First-principles data

zinc-blende GaN [F-43m] / HSE06 with spin-orbit coupling where it matters, averaged at 300 K, over all directions / direction-averaged hole mass from HSE06 0.96 m_e [measured: GaN (P63mc): hole mass = 0.6 m_e (300 K)]
rhombohedral LaHf3N4 [R-3m] / r2SCAN / ΔEf -1.87 eV/atom
tetragonal YFe4P2 [P42/mnm] / r2SCAN / magnetic moment 1.47 μ_B/atom
CoAl5 [I4/mcm] / PBEsol / calculated band gap 0.00 eV
tetragonal Sr3Cu2Fe2O5Se2 [I4/mmm] / r2SCAN / maximum local magnetic moment 3.59 μ_B / magnetic polarization J 0.00 T / ferromagnetic stabilization energy relative to the lowest competing magnetic order -367 meV per magnetic atom [measured: ordered moment = 3.6 μB (for Fe, 2 K, neutron powder diffraction)]
orthorhombic Ti3GeO8 [C222] / r2SCAN / calculated density 4.26 g/cm^3 / energy relative to the most stable decomposition products 30 meV per atom / atomization energy per atom 6.31 eV/atom
orthorhombic Mn2GaO4 [Imma] / r2SCAN+U / ΔEf -2.09 eV/atom
hexagonal Zr3GeN2 [P63/mmc], N self-interstitial (N_i) / r2SCAN / N binding energy (one added atom) 0.59 eV / ΔV on adding one N atom 4.7 Å³ / total magnetic moment of the cell with one extra N atom relative to the pristine cell 0.00 μ_B
monoclinic Ba19In9N9 [C2/m] / r2SCAN+rVV10 / calculated density 5.53 g/cm^3 / energy relative to the most stable decomposition products 8 meV per atom / atomization energy per atom 3.62 eV/atom / DOS at EF 0.31 per eV per atom
LiH2SeI [P21] / HSE06 / calculated lowest direct bandgap 4.81 eV
monoclinic AgMn6As7O24 [P21/m] / r2SCAN+U / calculated lowest direct bandgap 2.05 eV / bandgap calculated with spin–orbit coupling (SOC) 2.05 eV
tetragonal ZnCN2 [I-4m2] / r2SCAN+rVV10 / magnetic moment 0.00 μ_B/atom
trigonal MgAl2Po4 [P-3m1] / r2SCAN+rVV10 / volume 33.8 Å^3/atom
monoclinic Ge2OsSi21O48 [C2] / r2SCAN / volume 12.9 Å^3/atom
(001)-oriented orthorhombic NaLiBi surface [Pmmn] / r2SCAN+rVV10 / surface energy γ 0.38 J/m2
tetragonal CdGa2SnAs4 [I-4] / r2SCAN+rVV10 / volume 25.0 Å^3/atom
chalcopyrite LiInSe2, neutral In-site vacancy (V_In), In-rich limit / r2SCAN+rVV10 / formation enthalpy 4.63 eV
YInSe2 [R-3m], neutral In vacancy / r2SCAN+rVV10 / change in net magnetic moment per vacancy 0.00 μ_B
orthorhombic La3Mg2Pd3In [Ama2] / r2SCAN / magnetic moment 0.00 μ_B/atom
monoclinic Ba3P14 [P21/c] / HSE06 / calculated lowest direct bandgap 2.47 eV / bandgap calculated with spin–orbit coupling (SOC) 2.38 eV
(10-17)-oriented rhombohedral NaCeSe2 surface [R-3m] / r2SCAN / surface energy γ 0.44 J/m2
orthorhombic NiGe2 [Cmce] / r2SCAN / r2SCAN-calculated nitrogen adsorption energy ΔE_N 0.77 eV
(0001)-oriented rhombohedral TiAl8C7 surface [R-3m] / r2SCAN (remark: on the second side of (0001), next to Al and C) / H2 dissociation barrier starting from the gas-phase molecule at the r2SCAN level 0.819 eV / EFS(H2 dissociation, adjacent fragments, r²SCAN) 0.34 eV / r²SCAN transition state energy for dissociative chemisorption of H2 0.82 eV
monoclinic Ag2HgGeSe2S2 [Pc] / r2SCAN / calculated band gap 0.64 eV